Compound, Symmetry, Case, Theory, Result, experimental value
LiCrMoO4, #15, -, r2SCAN+U, magnetic moment per atom 0.0 μ_B/atom, -
LiMnCrCl6, #146, -, r²SCAN, magnetic moment per atom 0.2 μ_B/atom, -
NbOs2Ir, #166, NSP calculation, r²SCAN, ρ 18.58 g/cc; E_coh per atom 7.75 eV atom⁻¹; total density of states (TDOS) at E_F 0.73 per eV per atom, -
uranic oxide, #127, NSP calculation, r²SCAN, mean atomic volume 18 A^3/atom, UO3 (Pm-3m): volume = 17.82 Å³/atom (diffraction)
LaNiAl2, #63, -, r²SCAN, mean atomic volume 20 A^3/atom, -
CsInBr3, Fm-3m, -, r²SCAN, calculated minimum direct energy gap 1.64 eV, -
MnScO3, #62, -, r2SCAN+U, magnetic moment per atom 0.8 μ_B/atom, -
LuCo4Cd, F-43m, -, r²SCAN, maximum atomic magnetic moment μ_max 1.81 μB; magnetic polarization J 0.85 T; abs(P(E_F)) 51 %; FM stabilisation energy against the most favourable competing order 61 meV per magnetic atom, -
RbPaS3, #140, -, HSE, calculated minimum direct energy gap 2.11 eV, -
Li3NdSb2, P-3m1, -, r²SCAN, mean atomic volume 22 A^3/atom, -
Rh2FeSi, I4/mmm, -, r²SCAN, magnetic moment per atom 1.0 μ_B/atom, -
EuY2Pt2, #148, -, r²SCAN, magnetic moment per atom 1.5 μ_B/atom, -
BaNiSi, #129, -, r2SCAN+rVV10, formation energy per atom -0.5 eV atom⁻¹, -
RbGd2F7, C2/m, -, GGA-PBE, ρ 4.79 g/cc; E_compound − E_competing phases 3 meV atom⁻¹; E_coh per atom 5.45 eV atom⁻¹, -
TlAuF2, I4/mcm, -, HSE, formation energy per atom -1.2 eV atom⁻¹, -
Gd2H4Te, #166, -, r²SCAN, calculated band gap 1.6 eV, -